Task: estimate the r2SCAN+rVV10 result for ZnBe$_2$Se$_3$ [Cmc2$_1$, #36].
Answer: formation energy -0.89 eV per atom

Q: What does r2SCAN meta-GGA give for CaTeO$_4$ [Pbcn, #60]?
A: The formation energy is -1.99 eV per atom.

Task: estimate the r2SCAN meta-GGA result for MgZn$_2$Te$_3$ [Cc, #9].
Answer: formation energy -0.72 eV per atom

Q: What does r2SCAN meta-GGA give for Pb$_3$ZnNb$_2$O$_9$ [Cm, #8]?
A: The formation energy is -2.12 eV per atom.

Q: What does r2SCAN+rVV10 give for InVO$_4$-V?
A: The formation energy is -2.28 eV per atom.

Task: estimate the r2SCANh result for BaNb$_2$O$_6$ [Pmma, #51].
Answer: formation energy -3.10 eV per atom

Experimentally, CaSeO4 (phase not stated) has a formation enthalpy of -1.9171 eV/atom (298 K).
Q: What does r2SCAN meta-GGA give for CaSeO$_4$ [Pbcn, #60]?
A: The formation energy is -1.64 eV per atom.

Task: estimate the r2SCAN+rVV10 result for SbB$_3$O$_6$ [C2, #5].
Answer: formation energy -2.31 eV per atom

Task: estimate the HSE06 hybrid DFT result for La3RhO6 [P21/c].
Answer: formation energy -2.83 eV per atom

Experiment gives MgB4 (Pnma) a formation enthalpy of -105.1 kJ/mol (298 K).
Q: What does HSE06 hybrid DFT give for MgB$_4$ [Pnma, #62]?
A: The formation energy is -0.15 eV per atom.

Q: What does r2SCAN meta-GGA give for LiHf3N4 [I4/mmm]?
A: The formation energy is -1.84 eV per atom.

Task: estimate the r2SCAN meta-GGA result for AlGeTe$_3$ [P$\bar{3}$1m, #162].
Answer: formation energy -0.30 eV per atom

Q: What does r2SCAN meta-GGA give for ordered CuInTe$_{0.5}$S$_{1.5}$ [C2, #5]?
A: The formation energy is -0.54 eV per atom.

Q: What does r2SCAN meta-GGA give for VPt$_8$ [I4/mmm, #139]?
A: The formation energy is -0.29 eV per atom.

Q: What does r2SCAN+U give for Ba$_3$Mo$_2$O$_8$ [C2, #5]?
A: The formation energy is -2.65 eV per atom.

Q: What does r2SCAN+rVV10 give for ordered InAs$_{0.25}$P$_{0.75}$ [Amm2, #38]?
A: The formation energy is -0.35 eV per atom.

Task: estimate the HSEsol result for HgIn4Te2Se [P2/m].
Answer: formation energy -0.30 eV per atom

Q: What does r2SCAN meta-GGA give for CdSc2O2 [I4/mmm]?
A: The formation energy is -2.52 eV per atom.

Task: estimate the r2SCAN+rVV10 result for CaY$_2$Te$_3$ [P$\bar{3}$m1, #164].
Answer: formation energy -1.68 eV per atom

In experiments on ZnWO4 (P2/c), the formation enthalpy is -1231 kJ/mol, or -2.126 eV/atom (298 K, Kubaschewski's thermochemical tables).
Q: What does r2SCANh give for monoclinic ZnWO$_4$?
A: The formation energy is -2.13 eV per atom.

In the lab, ZnGeP2 (I-42d) shows a formation enthalpy of -96.7 kJ/mol.
Q: What does HSE06+D3 give for chalcopyrite ZnGeP$_2$ [I$\bar{4}$2d, #122]?
A: The formation energy is -0.26 eV per atom.

Q: What does r2SCAN meta-GGA give for Sc2Zr3Ge4 [Pnma]?
A: The formation energy is -0.89 eV per atom.

Task: estimate the r2SCAN+U result for Y$_2$FeGaO$_6$ [P2$_1$/c, #14].
Answer: formation energy -2.97 eV per atom

Task: estimate the r2SCAN+rVV10 result for Ba$_5$Bi$_2$O$_2$ [C2/m, #12].
Answer: formation energy -1.83 eV per atom